First-principles data

r²SCAN+rVV10 gives monoclinic Pb4HgS5 (No. 12) an average volume per atom of 26 Å3/atom.
optB86b-vdW gives tetragonal BaSnF4 (No. 129) an enthalpy of formation of -3.2 eV per atom.
r²SCAN gives tetragonal PdAu2Cd2 (No. 139) an average volume per atom of 18 Å3/atom.
r²SCAN+rVV10 predicts that rhombohedral RbGeI3 (R3m) has an average volume per atom of 41 Å3/atom. When RbGeI3 (Pm-3m) is measured, the volume is 43.07 Å³/atom (diffraction).
r²SCAN predicts that cubic Ti2TcOs (No. 225) has a net magnetization of 0.0 Bohr magnetons per atom.
r²SCAN+U gives triclinic Li3NiCoO5 (No. 2) an enthalpy of formation of -1.6 eV per atom.
r²SCAN predicts that tetragonal CsCo2S2 (No. 139) (remark: the magnetic order is undecided) has a net magnetization of 0.0 Bohr magnetons per atom.
r²SCANh gives Lu2O3 (R-3c) a net magnetization of 0.0 Bohr magnetons per atom.
r²SCAN+D4 gives orthorhombic AlOBr (No. 59) an enthalpy of formation of -2.4 eV per atom.
r²SCANh gives monoclinic Ag2Zn2TeO6 (No. 12) an enthalpy of formation of -1.1 eV per atom.
r²SCAN+U predicts that tetragonal RbCrCl3 (No. 127) has an average volume per atom of 25 Å3/atom.
r²SCAN+rVV10 gives triclinic PbMn2O3(CO3) (No. 2) an average volume per atom of 11 Å3/atom.